Computed values

- Mg₂NiSc (I4/mmm): r²SCAN calculated density 3.36 g/cm³, E_hull (compound itself excluded from the hull) 48 meV atom⁻¹, atomization energy per atom 3.22 eV atom⁻¹, density of states at the Fermi level 0.61 per eV per atom
- AsLaO₃ (P2₁/c): r2SCAN+rVV10, averaged at 300 K average hole effective mass 2.80 m₀
- ordered CuAlTe₁.₅S₀.₅ (C2), neutral S vacancy defect, S-rich regime: r²SCAN ΔE_f 3.60 eV
- zinc-blende magnesium telluride: HSE06 calculated electronic band gap 3.28 eV; vs measured: band gap = 3.5 eV (quoted in the Experimental column of Table 1)
- PZr₃ (P4₂/n), (101) facet: PBEsol work function φ 3.57 eV
- Y2Zn15Ga2 (R-3m): r2SCAN+rVV10 shear modulus G 66 GPa, E 161 GPa
- monoclinic scandium sesquioxide, vanadium-on-Sc substitution: the study of a defect (r2SCAN, against HSE06's band edges) E_f(defect) at E_F = (E_V + E_C)/2 for the most favorable chemical potentials 0.36 eV
- CrMg₇Mo₁₆O₃₂ (I222): r2SCAN+U bulk elastic modulus 157 GPa
- Mo4Ni2C (Fd-3m): r²SCAN bulk elastic modulus 289 GPa
- Eu₄H₉ (I4/mmm): HSE06 calculated density 5.78 g/cm³, E_hull (compound itself excluded from the hull) 64 meV atom⁻¹
- calcium titanium trioxide (R3̄): r2SCAN+U formation enthalpy -3.41 eV atom⁻¹; vs measured: CaTiO3 (Pnma): formation enthalpy = -1660.6 kJ/mol (298 K)
- ilmenite-type cadmium metagermanate, (0001) facet, atoms: as cut, against: water: HSE06, as a correction to r2SCAN+rVV10 HSE06 ionization potential 4.80 eV, electron affinity (EA) from the HSE06 hybrid functional 1.36 eV